Within r2SCAN meta-GGA, WRuAs2Cl2 (P-6m2) is found to have a density of electronic states g(E) within roughly 0.2 eV on either side of the Fermi level of 0.427 states/eV per atom. GaInN2 (P4/mmm) was studied in DFT (PBE), where its theoretical density equals 7.636 g/cm^3, its average nearest-neighbour interatomic distance equals 2.257 angstrom, its a-axis lattice constant equals 3.200 angstrom, its lattice constant c equals 4.515 angstrom and its mean In-site bond distance (CN = 6) equals 2.261 angstrom. Within SevenNet-l3i5 (machine-learned potential), cubic BaZrO3 (Pm-3m) (started as P4mm) is found to have a mean atomic volume of 15 Å³ per atom. Experimentally, BaZrO3 (Pm-3m) has a volume of 14.73 Å³/atom (diffraction). Within GW (G₀W₀@LDA), CdI2-type HfS2 is found to have a calculated minimum direct energy gap of 2.800 eV. BiSb3SeTe5 (Cm) (-1% biaxial strain in the (001) plane) was studied in HSE03, where its calculated minimum direct energy gap equals 0.373 eV. Within DFT (PBE), Sr2Zr2As3Cl3 (Amm2) (remark: doubtful) is found to have a density of electronic states g(E) within roughly 0.2 eV on either side of the Fermi level of 0.138 states/eV per atom. Within r2SCAN+rVV10, body-centered cubic Au is found to have a density of electronic states g(E) within roughly 0.2 eV on either side of the Fermi level of 0.271 states/eV per atom, a mean magnitude of the group velocity on the Fermi surface of 14.72 10⁵ m/s and an energy relative to fcc of 21.76 meV/atom. Within DFT (PBEsol), WMoSi4 (C2/m) (-1.5% uniaxial strain along [001]) is found to have a mean atomic volume of 13 Å³ per atom. Ga2PAs (F-43m) was studied in MACE-MPA-0 (machine-learned potential), where its mean atomic volume equals 22 Å³ per atom. ZrPt3Si3Ge (Pm) (+1% biaxial strain in the (001) plane) was studied in DFT (PBEsol), where its longest Zr bond length in the first coordination shell equals 3.361 angstrom and its relative change in the (001) interplanar spacing equals -1.332 %. Fe3Ni20B6 (Fm-3m) was studied in DFT (PBE), where its enthalpy of formation equals -0.2 eV/atom. Ni3Ag3Sn2 (R3m) (at 20 GPa) was studied in PET-OMat-S (machine-learned potential), where its mean atomic volume equals 14 Å³ per atom.